Computed values

At the HSE06@PBE level, the (010) facet of monoclinic NbTaO5 [P21/m] (slab thickness = 9.6 Å) shows an IP of 7.44 eV.
According to PBE, the (110) facet of cubic CaCl2 [Fm-3m] (slab thickness = 7.0 Å) (remark: doubtful: it includes the strain energy of another functional's geometry) has a surface energy per unit area of 0.25 J/m^2.
At the PBE level, the (110) facet of orthorhombic NbTiSi4 [F222] (slab thickness = 4.1 Å) (remark: doubtful) shows a density of states within about 0.2 eV of the Fermi energy of 0.751 states/eV per atom.
According to rVV10, the neutral point defect Br_{S} (6-fold site) in orthorhombic Mo2SBr2 [Cmcm] (supercell of 30 atoms) has a calculated width of the largest electronic gap close to EF of 0.973 eV and a calculated HOMO-LUMO energy gap ΔEHL of 0.000 eV. In experiments on undoped Mo2SBr2 (Cmcm), the band gap is 1.64 eV (292 K, scanning tunnelling spectroscopy).
According to PBEsol, the (11-20) facet of rhombohedral TlNa4Cl4Br [R-3m] (slab thickness = 6.1 Å) has an IP of 5.44 eV.
At the r²SCAN level, Al4AsSb3 [R3m] shows an electron effective mass m* of 0.14 m0.
According to PBEsol, tetragonal CaB2C2 [I4/mcm] has a calculated bandgap energy of 0.39 eV.
According to rev-vdW-DF2, ScInGe2Sb2Te8 [R3m] has a cell volume per atom of 30.1 Å3/atom.
At the r²SCAN level, the neutral point defect H_{i} in orthorhombic WO3 [Cmcm] (32-atom simulation cell, with respect to the elemental phases) shows an energy of formation of 2.35 eV.
At the PBE level, SnGeSi2O8 [Cmmm] shows a lattice parameter a of 6.218 Å, a unit cell dimension b of 6.370 Å and a lattice constant c of 5.796 Å.
According to HSE06@PBE, the (10-10) facet of 4H-SiC [P63mc] (d_slab = 10.7 Å, hydrogen termination) has an electron affinity of 2.02 eV.
At the PBE+D4 level, cubic HgTe [F-43m] shows a calculated bandgap energy of 0.00 eV. When it is measured, the band gap is 0.0 eV (zincblende, 298 K, zero-gap, direct).
According to HSEsol, monoclinic Sc3Li2NaN3Cl3 [Cm] has a calculated bandgap energy of 4.74 eV.
At the MACE-MPA-0 (machine-learned potential) level, trigonal GaIn2AsSb2 [P3m1] shows an incompressibility of 46 GPa.
At the PBE level, the (11-20) facet of rhombohedral GaAuPAs [R3m] (slab thickness = 5.8 Å) shows a calculated direct band gap of 0.377 eV.
According to PBEsol, a neutral Ti-on-Hf antisite in HfZrTiN3 [Imm2] (30-atom cell) has a density of states within about 0.4 eV of the Fermi energy of 0.397 states/eV per atom.